With GW (G0W0@r2SCAN), we obtain for a (010)-oriented Ga3NP2 surface (space group Imm2, no. 44) (10.9 Å thick) a calculated lowest direct bandgap of 1.648 eV.
Calculations on a sheet of In2Ga4Te5Se (space group Cm) (2 layers) with r2SCAN+D3(BJ)+SOC yield a calculated lowest direct bandgap of 1.532 eV.
With sX-LDA, we obtain for a (100)-oriented AgCuS surface (space group Pnma, no. 62) (15.9 Å thick) a calculated lowest direct bandgap of 0.864 eV. In the lab, bulk AgCuS (room-temperature orthorhombic (beta), Cmc21) shows a band gap of 1.25 eV (powder, 300 K, diffuse reflectance).
Calculations on a two-dimensional structure of MgCdI4 (space group P2/m, no. 10) (2L) with TASK yield a calculated lowest direct bandgap of 3.548 eV.
With hybrid DFT (HSE06), we obtain for a (100)-oriented PbCdSnTe3 surface (space group Imm2, no. 44) (4.4 Å thick) (remark: doubtful: the k-points may have missed a band edge, or a crossing of bands) a calculated lowest direct bandgap of 1.871 eV.
Calculations on a (010)-oriented Ca2ScBiO6 surface (space group P21/c, no. 14) (11.5 Å thick) with hybrid DFT (HSE06) yield a calculated lowest direct bandgap of 2.851 eV.
With DFT (PBEsol), we obtain for Li2CaI4 (space group C2/m, no. 12) a calculated lowest direct bandgap of 3.889 eV.
Calculations on Fr2ThI6 (space group P-3m1, no. 164) with hybrid DFT (HSE06) yield a calculated lowest direct bandgap of 4.103 eV.
With HISS, we obtain for the (11-20) surface of KNaPH (space group P3m1) (9.9 Å film) a calculated lowest direct bandgap of 1.877 eV.
Calculations on a (010)-oriented Pb3SeTe2 surface (space group Pmmn, no. 59) (9.5 Å thick) with hybrid DFT (HSE06) yield a calculated lowest direct bandgap of 1.338 eV.
With DFT (PBEsol), we obtain for a (001)-oriented Rb4KF5 surface (space group I4/m, no. 87) (11.1 Å thick) a calculated lowest direct bandgap of 5.133 eV.
Calculations on RaCoN3 (space group C2/m, no. 12) with HISS yield a calculated lowest direct bandgap of 0.991 eV.